Simulation summary

When C4H6N2O4 (P-1) is calculated with r2SCAN+D3(BJ)-ATM, the volume is 8.8 Å³/atom. Measurements on C4H6N2O4 (P-1) find a volume of 9.08 Å³/atom (150 K, diffraction).
When LiBi4Nb3O14 (C2/c) (+4.5% shear strain between [001] and [010]) is calculated with r²SCAN, the theoretical smallest direct gap is 3.269 eV. As measured, unstrained LiBi4Nb3O14 (C2/c) has a band gap of 3.0 eV (UV-visible spectra).